{"compound": "LaScPt2Ge2", "space_group": "P-3m1", "method": "r²SCAN, with independent particles", "k_film(193 nm)": 2.00, "film refractive index at 193 nm": 1.71, "film thickness required to reach an optical density of 3 at 193 nm [nm]": 54}
{"compound": "Ca2Nb2O7", "space_group": "P-1", "system": "temperature: 300", "method": "HSE06 hybrid DFT", "lattice thermal conductivity along the most conductive direction at room temperature from the Boltzmann transport equation with HSE06 [W/m-K]": 3.06, "mean lattice contribution to the thermal conductivity at room temperature with all elements monoisotopic (Boltzmann equation, HSE06) [W/m-K]": 2.57, "four-phonon scattering fraction for heat-carrying phonons at room temperature (BTE, HSE06) [%]": 9.2, "κ-weighted median phonon MFP (HSE06, BTE, 300 K) [nm]": 16.3, "BTE-calculated a-axis lattice thermal conductivity κ_L at room temperature at the HSE06 level [W/m-K]": 2.59, "HSE06-BTE κ_l ∥ b at room temperature [W/m-K]": 2.70}
{"compound": "Dion–Jacobson layered perovskite RbCa2Nb3O10", "method": "HSE06 hybrid DFT", "V/N [Å³ per atom]": 14.3, "observed": "volume = 13.88 Å³/atom (298 K, diffraction)"}
{"compound": "Cu2ZnSiTe2S2", "space_group": "Fmm2", "method": "HSE06 hybrid DFT", "computed band gap [eV]": 0.96}
{"compound": "ScInN2", "space_group": "P-4m2", "method": "HSE06 hybrid DFT", "computed band gap [eV]": 2.29}
{"compound": "Na2Mn3O7", "space_group": "P-1", "method": "r2SCAN meta-GGA", "V/N [Å³ per atom]": 11.3, "observed": "volume = 11.43 Å³/atom (diffraction)"}
{"compound": "Hf2AsTe2", "space_group": "R-3m", "method": "DFT (PBEsol)", "shear modulus G [GPa]": 28, "modulus of elasticity [GPa]": 69}
{"compound": "TiNb3O6", "space_group": "R-3", "method": "AMSET without the carriers' screening of phonons (r²SCAN's bands fitted to HSE06's, with spin-orbit coupling)", "hole mobility at 900 K (AMSET) [cm²/(V s)]": 1, "AMSET power factor S²σ at optimal hole doping at 900 K [μW/(cm K²)]": 3.4, "S (AMSET, p = 10¹⁹ cm⁻³, T = 900 K) [μV/K]": 536, "dimensionless figure of merit at 900 K, optimized over hole concentration, for an assumed phonon thermal conductivity": 0.29, "AMSET-calculated p-type mobility at 900 K along the axis with the second-highest mobility [cm²/(V s)]": 2, "Fröhlich scattering rate for holes in the pristine material at 900 K [per ps]": 353.4}
{"compound": "stannite Ag2CdGeSe4", "method": "HSE06 hybrid DFT", "computed band gap [eV]": 0.88}
{"compound": "RbRhBi3", "space_group": "P21/m", "method": "r²SCAN+rVV10", "bulk modulus B [GPa]": 27}
{"compound": "Y4SeS5", "space_group": "C2/m", "method": "QSGW with the vertex", "fundamental gap from vertex-corrected quasiparticle self-consistent GW [eV]": 2.12, "lowest direct QP bandgap (QSGW incl. vertex correction) [eV]": 2.12}
{"compound": "Cu2SnTeS2", "space_group": "Cmc21", "method": "r²SCAN+rVV10", "enthalpy of formation [eV atom⁻¹]": -0.30}
{"compound": "TlTaSe3", "space_group": "Pnma", "method": "HSE06+D3", "net magnetic moment μ [μB per atom]": 0.00}
{"compound": "Li5Cd7", "space_group": "C2/m", "method": "r2SCAN meta-GGA", "net magnetic moment μ [μB per atom]": 0.00}
{"compound": "ZrRhCu2", "space_group": "I4/mmm", "method": "r²SCAN+rVV10", "plasma frequency along the a axis [eV]": 5.14, "ω_p,b [eV]": 5.14, "ω_p,c [eV]": 3.83, "maximum plasma frequency over all directions [eV]": 5.14}
{"compound": "ZnAl10O16", "space_group": "R3m", "method": "HSE06 hybrid DFT", "computed band gap [eV]": 6.42}
{"compound": "HfSe5", "space_group": "Cmcm", "method": "r2SCAN meta-GGA", "width of the hyperbolic energy window [eV]": 0.00, "C* value in CIELAB colour space": 9, "CIELAB L*": 74, "a* (redness/greenness)": 0.00, "CIELAB yellow-blue coordinate b*": 9, "solar absorptance of a flat surface [%]": 55}
{"compound": "TiW2Re", "space_group": "Immm", "method": "r2SCAN meta-GGA", "net magnetic moment μ [μB per atom]": 0.00}
{"compound": "ordered ZnSe0.8S0.2", "space_group": "R3m", "method": "MPB, on r²SCAN+rVV10 with the gap of HSE06", "min. wavelength for anomalous dispersion (negative β_2) in a waveguide [nm]": 735}
{"compound": "V4CrOs", "space_group": "P3m1", "method": "r2SCAN meta-GGA", "remark": "the magnetic order is undecided", "maximum magnetic moment on an individual atom [μ_B]": 0.32, "μ_0M_s [T]": 0.01, "modulus of the electron spin polarization P(E_F) [%]": 6, "energy of the lowest non-ferromagnetic order relative to the ferromagnetic state [meV per magnetic atom]": 0.0}
{"compound": "Sr3P4", "space_group": "Fdd2", "method": "r²SCAN's bands fitted to HSE06's (with spin-orbit coupling)", "E_g of the adopted band structure in HSE06 with spin-orbit interaction [eV]": 1.49}
{"compound": "Co3Ir", "space_group": "Pm-3m", "method": "r2SCAN meta-GGA", "net magnetic moment μ [μB per atom]": 1.75}
{"compound": "CoHf6N4", "space_group": "Cmcm", "method": "r²SCAN+rVV10, from the optical spectrum", "plasma frequency ω_p of the free electrons [eV]": 3.41}
{"compound": "Ba3Fe2Ge4O14", "space_group": "C2", "method": "r²SCAN+U", "shear modulus G [GPa]": 36, "modulus of elasticity [GPa]": 94}